delta-tungsten carbide by r2SCAN => c33 991.4 GPa, c44 314.0 GPa, Poisson's ratio νH in the Hill approximation 0.206, speed of sound (longitudinal, polycrystalline) 7.165 km s⁻¹, shear sound speed (polycrystalline) 4.361 km s⁻¹, Debye temperature from elastic wave velocities 655.6 K; vs expt.: C33 972 GPa (single crystal, ultrasonic pulse-echo), C44 328 GPa (single crystal, ultrasonic pulse-echo), Poisson's ratio 0.22 (hexagonal), longitudinal speed of sound 6.89 km/s (ultrasonic), transverse speed of sound 4.4 km/s (ceramic, 98.5% dense, sound velocity measurement), Debye temperature 493 K (hexagonal, calorimetric, computed per mole of metal atoms, not per mole of all atoms, low-temperature specific heat)
NbRu4Co3 (Cmm2), at 1.5 GPa by PBEsol+DMFT => computed band gap Eg 0.0 eV
ordered HgS0.25Se0.75 (#25) by PET-OMat-S+D3(BJ) (machine-learned potential) => lowest q = 0 optical phonon frequency ν_opt (minus sign if imaginary) 16.00 cm⁻¹
CaMn3SiGe3O12 (#148) by PBE0 (remark: not the ground state) => magnetization M 0.8 μB/atom